DFT results

| crystal | space group | case | lab value | theory | volume per atom [Å^3/atom] |
|---|---|---|---|---|---|
| Ba2ZnCu | P4/mmm | - | - | PET-MAD-S 1.6 (machine-learned potential) | 31.7 |
| BaCaS2 | R-3m | - | - | PBEsol+D3 | 26.5 |
| BaMnZnF6 | P312 | - | - | HSE | 16.3 |
| NiCuSn2 | P-3m1, trigonal | - | - | r2SCAN+rVV10 | 17.5 |
| CaMg3Sc2Ag6 | I4mm, tetragonal | - | - | GAM | 21.4 |
| Ba2ScBiO6 | R-3, rhombohedral | -2% biaxial strain in the (0001) plane | - | HSE | 14.2 |
| Ca2MgTeO6 | C2/m, monoclinic | - | - | SevenNet-0+D3(BJ) (machine-learned potential) | 11.8 |
| C49-TiSi2 | - | -2% biaxial strain in the (100) plane | unstrained TiSi2 (Fddd): volume 14.14 Å³/atom (diffraction) | HISS | 13.4 |
| zinc-blende CdS | - | - | volume 24.81 Å³/atom (diffraction) | PET-OMAD-S (machine-learned potential) | 24.7 |
| HgZn3S2Se2 | Pm, monoclinic | - | - | Stillinger-Weber (force field) | 22.6 |
| ScInS2 | P6_3/mmc, hexagonal | - | - | GGA-PBEsol | 21.4 |
| ScInZr2N4 | Cmmm | - | - | HISS | 11.8 |